Calculated properties

At the an independent-particle absorption spectrum (r2SCAN+U, shifted to HSE06's gap) level, Fe3 Li5 O8 (F222, No. 22) (gap: HSE06, wavelength: 589, thickness: 500) shows a calculated height of the onset of absorption above the band gap of 0.12 eV, a refractive index at 589 nm of 2.96 and a birefringence at 589 nm of 0.304.
According to an independent-particle absorption spectrum (r2SCAN+rVV10, shifted to HSE06's gap), Ag2 Rb1 S4 V1 (Ama2, No. 40) (gap: HSE06, wavelength: 589, thickness: 500) has a calculated height of the onset of absorption above the band gap of 0.21 eV, a spread of the onset of absorption between polarisations of 0.01 eV, an absorption coefficient at 589 nm of 0.99 per μm, a limiting solar efficiency of a film 500 nm thick of 18.8 %, a refractive index at 589 nm of 2.98 and a birefringence at 589 nm of 0.165.
At the an independent-particle absorption spectrum (r2SCAN, shifted to G0W0's gap) level, H1 N1 Zn1 (Cc, No. 9) (gap: G0W0, wavelength: 589, thickness: 500) shows a calculated height of the onset of absorption above the band gap of 0.02 eV, a refractive index at 589 nm of 2.13 and a birefringence at 589 nm of 0.218.
At the an independent-particle absorption spectrum (r2SCAN+rVV10, shifted to HSE06's gap) level, Ag4 As1 Cl1 O4 (P2₁, No. 4) (gap: HSE06, wavelength: 589, thickness: 500) shows a calculated height of the onset of absorption above the band gap of 0.32 eV, a spread of the onset of absorption between polarisations of 0.14 eV, an absorption coefficient at 589 nm of 1.79 per μm, a limiting solar efficiency of a film 500 nm thick of 19.3 %, a refractive index at 589 nm of 2.34 and a birefringence at 589 nm of 0.134.
At the an independent-particle absorption spectrum (r2SCAN, shifted to HSE06's gap) level, Cu1 La1 O1 S1 (P4/nmm, No. 129) (gap: HSE06, wavelength: 589, thickness: 500) shows a calculated height of the onset of absorption above the band gap of 0.12 eV, a spread of the onset of absorption between polarisations of 0.60 eV, an absorption coefficient at 589 nm of 0.00 per μm, a limiting solar efficiency of a film 500 nm thick of 4.5 %, a refractive index at 589 nm of 2.60 and a birefringence at 589 nm of 0.142.
At the an independent-particle absorption spectrum (r2SCAN, shifted to G0W0's gap) level, BaSi5PN9 (Cm) (gap: G0W0, wavelength: 589, thickness: 500) shows a calculated height of the onset of absorption above the band gap of 0.44 eV, a refractive index at 589 nm of 1.98 and a birefringence at 589 nm of 0.041.
At the an independent-particle absorption spectrum (r2SCAN+D4, shifted to HSE06's gap) level, O6 Sb2 W1 (Fmm2, No. 42) (gap: HSE06, wavelength: 589, thickness: 500) shows a calculated height of the onset of absorption above the band gap of 0.95 eV, a spread of the onset of absorption between polarisations of 0.14 eV, an absorption coefficient at 589 nm of 0.00 per μm, a limiting solar efficiency of a film 500 nm thick of 0.7 %, a refractive index at 589 nm of 2.33 and a birefringence at 589 nm of 0.093. In experiments on O6 Sb2 W1 (tungstibite, P21212), the refractive index is 2.58 (single crystal, at 589 nm, greatest principal value).
According to an independent-particle absorption spectrum (r2SCAN+rVV10, shifted to HSE06's gap), K2PtP2 (Cmcm) (gap: HSE06, wavelength: 589, thickness: 500) has a calculated height of the onset of absorption above the band gap of 0.19 eV, a spread of the onset of absorption between polarisations of 0.67 eV, an absorption coefficient at 589 nm of 24.88 per μm, a limiting solar efficiency of a film 500 nm thick of 27.8 %, a refractive index at 589 nm of 3.23 and a birefringence at 589 nm of 0.862.
According to an independent-particle absorption spectrum (r2SCAN+rVV10, shifted to G0W0's gap), Ag1 Al1 P2 Se6 (P-31c, No. 163) (gap: G0W0, wavelength: 475, thickness: 500) has a calculated height of the onset of absorption above the band gap of 0.55 eV, a refractive index at 475 nm of 3.32 and a birefringence at 475 nm of 0.926.
At the an independent-particle absorption spectrum (r2SCAN+rVV10, shifted to HSE06's gap) level, Ge5 I10 Sn2 Te2 (P-3m1, No. 164) (gap: HSE06, wavelength: 589, thickness: 500) shows a calculated height of the onset of absorption above the band gap of 0.23 eV, a spread of the onset of absorption between polarisations of 0.06 eV, an absorption coefficient at 589 nm of 6.66 per μm, a limiting solar efficiency of a film 500 nm thick of 19.2 %, a refractive index at 589 nm of 3.46 and a birefringence at 589 nm of 0.051.
At the an independent-particle absorption spectrum (r2SCAN, shifted to HSE06's gap) level, B3 Li1 O5 (Pna2₁, No. 33) (gap: HSE06, wavelength: 589, thickness: 500) shows a calculated height of the onset of absorption above the band gap of 0.85 eV, a refractive index at 589 nm of 1.66 and a birefringence at 589 nm of 0.005. When B3 Li1 O5 (orthorhombic, Pna21) is measured, the refractive index is 1.591 (single crystal, at 1064 nm, middle principal value) and the size of the birefringence is 0.046 (single crystal, at 532 nm).
According to an independent-particle absorption spectrum (r2SCAN, shifted to HSE06's gap), Cs1 H4 K3 Pd2 (P4/mmm, No. 123) (gap: HSE06, wavelength: 589, thickness: 500) has a calculated height of the onset of absorption above the band gap of 0.42 eV, a spread of the onset of absorption between polarisations of 0.90 eV, an absorption coefficient at 589 nm of 18.41 per μm, a limiting solar efficiency of a film 500 nm thick of 21.4 %, a refractive index at 589 nm of 2.70 and a birefringence at 589 nm of 0.964.
At the an independent-particle absorption spectrum (PBE, shifted to HSE06's gap) level, TmAgTe2 (P3m1) (gap: HSE06, wavelength: 589, thickness: 500) (remark: 4f levels left out) shows a calculated height of the onset of absorption above the band gap of 0.87 eV, a spread of the onset of absorption between polarisations of 0.08 eV, an absorption coefficient at 589 nm of 0.00 per μm, a limiting solar efficiency of a film 500 nm thick of 6.5 %, a refractive index at 589 nm of 3.43 and a birefringence at 589 nm of 0.090.
At the an independent-particle absorption spectrum (r2SCAN, shifted to HSE06's gap) level, Hf4 La2 O11 (Cm, No. 8) (gap: HSE06, wavelength: 589, thickness: 500) shows a calculated height of the onset of absorption above the band gap of 0.25 eV, a spread of the onset of absorption between polarisations of 0.04 eV, an absorption coefficient at 589 nm of 0.00 per μm, a limiting solar efficiency of a film 500 nm thick of 0.0 %, a refractive index at 589 nm of 2.09 and a birefringence at 589 nm of 0.014.
At the an independent-particle absorption spectrum (r2SCAN, shifted to HSE06's gap) level, vacancy-ordered double perovskite Rb₂SnCl₆ (gap: HSE06, wavelength: 589, thickness: 500) shows a calculated height of the onset of absorption above the band gap of 0.49 eV, a refractive index at 589 nm of 1.74 and a birefringence at 589 nm of 0.000. In the lab, it shows a refractive index of 1.665 (powder, at 589 nm, grain immersion in white light).
According to an independent-particle absorption spectrum (r2SCAN+rVV10, shifted to HSE06's gap), La1 Rb1 Te4 (P4/nbm, No. 125) (gap: HSE06, wavelength: 589, thickness: 500) has a calculated height of the onset of absorption above the band gap of 0.91 eV, a spread of the onset of absorption between polarisations of 0.20 eV, an absorption coefficient at 589 nm of 6.86 per μm, a limiting solar efficiency of a film 500 nm thick of 10.8 %, a refractive index at 589 nm of 4.02 and a birefringence at 589 nm of 1.770.